Calculated properties

Calculations on Mg2STe in R3m (+1.5% biaxial strain in the (0001) plane) with r²SCAN yield an atomic volume of 28.3 Å3/atom. Calculations on Sc2InC in R3m with GGA-PBEsol yield a wavenumber of the lowest-lying optical phonon at the Brillouin zone centre (negative if imaginary) of 72.59 cm⁻¹. Calculations on Ag4Cl3Br in I-42m with r2SCAN+D3(BJ)-ATM yield a mh* (harmonic average over directions) of 0.835 m_e. Calculations on lead(IV) chloride (PbCl4) in I-42m with HSE06+D3 yield a cell parameter a of 5.598 Å, a lattice parameter c of 11.09 Å, a crystal density of 3.333 g/cm^3, a mean nearest-neighbour (NN) spacing of 2.378 Å, a shortest Cl–neighbor distance in the first coordination shell of 2.378 Å and a largest Cl–ligand distance in the first coordination shell of 2.378 Å. With GGA-PBEsol, we obtain for V3N2 in R-3c (on the lattice of Nb3N2) (remark: doubtful) a bulk resistivity at room temperature of 166.5 uOhm cm. With r²SCAN, we obtain for Nb3V2Cr in Cmmm (+1.2% biaxial strain in the (001) plane) a largest Nb–ligand distance in the first coordination shell of 3.263 Å and a perpendicular strain ε⊥ along the (001) normal of -1.333 %. With GGA-PBEsol, we obtain for W2RuPt in I4/mmm (remark: without LO-TO splitting) a highest optical phonon frequency at Γ of 233 cm⁻¹. Calculations on Nb3Fe3Ni3InGa2 in Imm2 with MS-B86bl yield a net magnetization of 0.50 μ_B/atom. With TM, we obtain for vanadium disulfide (VS2) in R-3m (+1.6% biaxial strain in the (0001) plane, other dimensions held) a DOS within ~0.2 eV of EF of 0.429 states/eV per atom, an average electron speed at the Fermi level of 3.356 10⁵ m/s, a spin polarization P close to the Fermi level of 0.51 % and a largest atomic spin magnetic moment of 0.711 Bohr magnetons. Calculations on BaCaC2O6 in P21/m with HSE yield a cell parameter a of 6.565 Å, a length of lattice vector b of 5.240 Å, a lattice parameter c of 8.177 Å, a crystal density of 3.647 g/cm^3, a mean nearest-neighbour (NN) spacing of 1.526 Å and a conventional unit-cell parameter β of 105.7 deg. Measurements on BaCaC2O6 (P21/m) find a = 6.55, b = 5.244, c = 8.109 Å (barytocalcite, monoclinic, single crystal, 293 K, single-crystal XRD, on the paper's own axes) and a density of 3.66 g/cm³ (barytocalcite, measured specific gravity, natural mineral). Calculations on Ta2ZnAl in Amm2 with HISS yield a DOS within ~0.4 eV of EF of 0.317 states/eV per atom. With GGA-PBEsol, we obtain for MgHgS2 in Pmn21 a bulk modulus B0 of 58 GPa. With PBEsol+DMFT, we obtain for Heusler TaRu2Al a maximum PM-phase persistent d-shell moment of 0.000 Bohr magnetons and a highest instantaneous on-site magnetic moment of the d electrons of 1.434 Bohr magnetons. With r²SCAN, we obtain for AgAlSTe in I212121 a formation energy from the elements of -0.65 eV atom⁻¹. Calculations on Mo2TaW2N5 in P3m1 with GGA-PBEsol yield a formation energy from the elements of -0.57 eV atom⁻¹. With HSE, we obtain for B1 zinc(II) oxide a computed band gap of 2.65 eV. Experiment gives ZnO (P63mc) a band gap of 3.4 eV (0 K). With GGA-PBEsol, we obtain for TiTaW2 in F-43m an elastic constant C44 of 79.09 GPa, a Drude plasma energy ħω_p averaged over directions of 7.841 eV, a product of resistivity and electron mean free path, averaged over directions of 4.989 10⁻¹⁶ Ω m², a Poisson's ratio (Hill) of 0.346, an isotropic aggregate VP of 4.712 km/s and a polycrystalline transverse sound velocity of 2.289 km/s. With HSE06+BSE, we obtain for hydrogen bromide phase III (at 1 GPa) a lowest direct exciton binding energy of 1.366 eV, an energy of the lowest optically active exciton of 5.271 eV and a n_BSE(589 nm) of 1.908. With HSE, we obtain for SnSiP2 in I-42d (on the lattice of ZnSiP2) a DOS within ~0.2 eV of EF of 0.491 states/eV per atom. Calculations on CaRuSi2 in P4/mmm with GGA-PBEsol yield an atomic volume of 16.0 Å3/atom. With r²SCAN, we obtain for Mg3ZnSi4O12 in C2 an average distance from Zn to its 4 nearest neighbors of 1.943 Å and an average distance from Mg to its 4 nearest neighbors of 1.931 Å. With SevenNet-l3i5 (machine-learned potential), we obtain for La2MgZnN in P4/mmm (at 4.5 GPa) an atomic volume of 21.4 Å3/atom. With TM, we obtain for GaAl4AsSb4 in R3m (+1.5% biaxial strain in the (0001) plane) (remark: doubtful: the cell isn't fully relaxed) a computed direct gap Eg,dir of 0.111 eV. With GGA-PBEsol, we obtain for Li2ScMnSe4 in P2/m a net magnetization of 0.50 μ_B/atom.